Computed values

1. Sc$_{2}$TiN$_{3}$ in P$\bar{3}$m1: r2SCAN (remark: doubtful: two programs disagree under PBEsol) free-carrier plasma energy in the c direction 2.982 eV
2. Pd$_{3}$Ag in I4/mmm: r²SCAN+D3(BJ) (remark: doubtful) free-carrier plasma energy in the c direction 4.034 eV
3. Ru$_{2}$PtIn in I4/mmm: PBEsol (remark: doubtful) free-carrier plasma energy in the c direction 4.263 eV
4. AlZr$_{2}$Au$_{3}$ in P4/mmm, on the lattice of MgZr2Au3: r2SCAN (remark: doubtful) free-carrier plasma energy in the c direction 4.697 eV
5. Ba$_{2}$CuZnGa$_{2}$ in P$\bar{6}$m2: PBEsol (remark: doubtful) free-carrier plasma energy in the c direction 2.849 eV, (ρλ)_c 18.08 10⁻¹⁶ Ω m²
6. Nb$_{3}$Cu$_{2}$ in I4/mmm, on the lattice of V3Cu2: r2SCAN (remark: doubtful) free-carrier plasma energy in the c direction 5.421 eV
7. TiPd$_{2}$Cu in I4/mmm, on the lattice of HfPd2Cu: r2SCAN (remark: doubtful) free-carrier plasma energy in the c direction 4.438 eV
8. Nb$_{2}$C in P$\bar{3}$m1: PBEsol (remark: doubtful) free-carrier plasma energy in the c direction 3.244 eV
9. NbW$_{2}$Au$_{3}$ in P4/mmm, on the lattice of NbW2Ir3: r2SCAN (remark: doubtful) free-carrier plasma energy in the c direction 4.997 eV, (ρλ)_c 15.92 10⁻¹⁶ Ω m²
10. Sr$_{2}$RhAl in R3m: r2SCAN (remark: doubtful) free-carrier plasma energy in the c direction 2.992 eV
11. TaZnGaGe in I-4m2: r2SCAN (remark: doubtful) free-carrier plasma energy in the c direction 3.153 eV
12. WRu5 in P-62m: PBEsol (remark: doubtful) free-carrier plasma energy in the c direction 5.036 eV
13. Y$_{2}$ZnAl in P4/mmm: PBEsol free-carrier plasma energy in the c direction 3.136 eV, ρ$_{0λ}$ averaged over transport directions 19.63 10⁻¹⁶ Ω m², product of resistivity and electron mean free path in the ab plane 17.93 10⁻¹⁶ Ω m², (ρλ)_c 24.23 10⁻¹⁶ Ω m², relative energy vs. the Fm$\bar{3}$m polymorph -4.89 meV atom⁻¹, Voigt-Reuss-Hill Poisson ratio ν$_{VRH}$ 0.248
14. Hf$_{2}$GaC in R3m: PBEsol free-carrier plasma energy in the c direction 1.722 eV, ρ$_{0λ}$ averaged over transport directions 19.81 10⁻¹⁶ Ω m², product of resistivity and electron mean free path in the ab plane 14.20 10⁻¹⁶ Ω m², (ρλ)_c 94.57 10⁻¹⁶ Ω m², relative energy vs. the P63/mmc polymorph 31.65 meV atom⁻¹, Voigt-Reuss-Hill Poisson ratio ν$_{VRH}$ 0.215
15. SrNiGe in P4/nmm: r2SCAN (remark: doubtful) free-carrier plasma energy in the c direction 2.518 eV
16. TiIrNiZn in I$\bar{4}$m2: PBEsol (remark: doubtful) free-carrier plasma energy in the c direction 7.222 eV, (ρλ)_c 5.312 10⁻¹⁶ Ω m²
17. HfAgSn in P63mc: r2SCAN (remark: doubtful) free-carrier plasma energy in the c direction 4.701 eV
18. SrAgCuZn in R3m: r2SCAN (remark: doubtful) free-carrier plasma energy in the c direction 3.384 eV, (ρλ)_c 29.23 10⁻¹⁶ Ω m²
19. TaRu$_{2}$Cu in I$\bar{4}$m2, on the lattice of TaRu2Pt: r2SCAN free-carrier plasma energy in the c direction 3.949 eV, ρ$_{0λ}$ averaged over transport directions 12.82 10⁻¹⁶ Ω m², product of resistivity and electron mean free path in the ab plane 12.65 10⁻¹⁶ Ω m², (ρλ)_c 13.19 10⁻¹⁶ Ω m²
20. La$_{2}$CuZnSi$_{2}$ in P$\bar{6}$m2: r2SCAN (remark: doubtful: two programs disagree under PBEsol) free-carrier plasma energy in the c direction 0.862 eV, (ρλ)_c 120.2 10⁻¹⁶ Ω m²
21. Zn2InN in R-3m: r2SCAN (remark: doubtful) free-carrier plasma energy in the c direction 3.369 eV, (ρλ)_c 21.14 10⁻¹⁶ Ω m²
22. In2GaTe3 in P-3m1, +2% biaxial strain in the (0001) plane, other dimensions held: PBEsol (remark: doubtful) free-carrier plasma energy in the c direction 5.393 eV, elastic strain energy 7.067 meV atom⁻¹
23. BaLaCu2As2 in P-3m1: r2SCAN (remark: doubtful) free-carrier plasma energy in the c direction 0.685 eV, (ρλ)_c 204.5 10⁻¹⁶ Ω m²
24. BaCaCu2Ag2 in P-3m1: PBEsol (remark: doubtful) free-carrier plasma energy in the c direction 3.094 eV, (ρλ)_c 32.63 10⁻¹⁶ Ω m²
25. BaSrSb in P4/nmm: PBEsol (remark: doubtful) free-carrier plasma energy in the c direction 2.827 eV
26. V$_{4}$Pt in R$\bar{3}$m: PBEsol (remark: doubtful) free-carrier plasma energy in the c direction 4.850 eV
27. PdCoO$_{2}$ delafossite, at 2.5 GPa: r2SCAN (remark: doubtful: two programs disagree under PBEsol) free-carrier plasma energy in the c direction 0.256 eV, (ρλ)_c 5105 10⁻¹⁶ Ω m² [experiment: PdCoO2 (R-3m) at ambient pressure: plasma energy = 0.285 eV (single crystal, along c, 295 K, polarized reflectance)]
28. HfZr$_{2}$Cu in P4/mmm: PBEsol (remark: doubtful) free-carrier plasma energy in the c direction 3.180 eV, ρ$_{0λ}$ averaged over transport directions 15.44 10⁻¹⁶ Ω m², (ρλ)_c 20.52 10⁻¹⁶ Ω m²
29. YZr2Rh in P4mm: r2SCAN (remark: doubtful) free-carrier plasma energy in the c direction 2.775 eV
30. BaZnIn$_{3}$ in I4mm: PBEsol (remark: doubtful) free-carrier plasma energy in the c direction 4.205 eV, (ρλ)_c 22.55 10⁻¹⁶ Ω m²
31. NiCu in I4$_{1}$/amd, on the lattice of AuCu: r2SCAN free-carrier plasma energy in the c direction 5.615 eV, ρ$_{0λ}$ averaged over transport directions 10.34 10⁻¹⁶ Ω m², product of resistivity and electron mean free path in the ab plane 9.214 10⁻¹⁶ Ω m², (ρλ)_c 13.69 10⁻¹⁶ Ω m²
32. ordered Ba$_{1.5}$Ca$_{0.5}$Mg in P4/mmm: PBEsol (remark: doubtful) free-carrier plasma energy in the c direction 2.052 eV